DFT results

Formula & Space group & Case & Functional & Remark & Result & measured \\
\hline
KN$_{3}$ & P4/mmm & - & PBEsol & without LO-TO splitting & maximum zone-center phonon frequency (no LO-TO splitting) 2179 cm⁻¹ & KN3 (I4/mcm): highest zone-centre phonon 2002 cm⁻¹ (infrared) \\
Ti$_{2}$VMo$_{2}$ & R-3m & - & PET-MAD-S 1.6 (machine-learned potential) & - & bulk modulus B 151 GPa & - \\
NbIrCo4 & F-43m & - & r2SCAN+rVV10 & - & formation energy -0.20 eV per atom & - \\
AlGa$_{2}$P$_{2}$Sb & Cm & -1% equibiaxial strain in (100) & LDA & - & volume 21.9 Å³ per atom & - \\
KRbMg$_{2}$As$_{2}$ & P4mm & - & PBEsol & - & average electron effective mass 0.13 m₀ & - \\
K$_{4}$Pb$_{2}$S$_{2}$TeSe & Pm & - & HSE06 & doubtful: it includes the strain energy of another functional's geometry & K$_{2}$PbSSe–K$_{2}$PbSTe mixing energy (P21/m endmembers as reference) 1.848 meV atom⁻¹ & - \\
AuTi3N & Pm-3m & - & HSE06 & - & volume 13.8 Å³ per atom & - \\
LiBiTi$_{2}$O$_{6}$ & Pmm2 & - & RS-DDH & - & computed E$_{gap}$ 4.80 eV & - \\
Rb2MnSnS4 & I-42m & - & PBEsol & - & formation energy -0.82 eV per atom & - \\
Cs2AgBiBr6 & Fm-3m & at 1 GPa & LDA & - & harmonic average of the effective mass of holes over crystal directions 0.341 m₀ & - \\
Bi2TlO4F & C2/m & - & r2SCAN+D3(BJ) & - & static ε$_{r}$ 38.1 & - \\
Rh$_{3}$PtAl$_{4}$ & Pmmm & pressurized to 6 GPa & LDA & - & density of states within about 0.2 eV of the Fermi energy 0.257 states/eV per atom & - \\
ordered TaTe$_{1.25}$Se$_{0.75}$ & Cm & - & HSE06+D3(BJ) & - & computed E$_{gap}$ 0.00 eV & - \\
Sn$_{3}$AsO$_{4}$F$_{3}$ & R3 & - & vdW-DF2 & - & average electron effective mass 1.18 m₀ & - \\
Mg$_{3}$Zn$_{3}$HfO$_{8}$ & C2/m & - & HSE06 & - & formation energy -2.36 eV per atom & - \\
TiMoC & Pmn2$_{1}$ & - & PBEsol & doubtful & electron-phonon coupling strength λ 0.156; electronic mean free path ℓ at 300 K 9.863 nm & - \\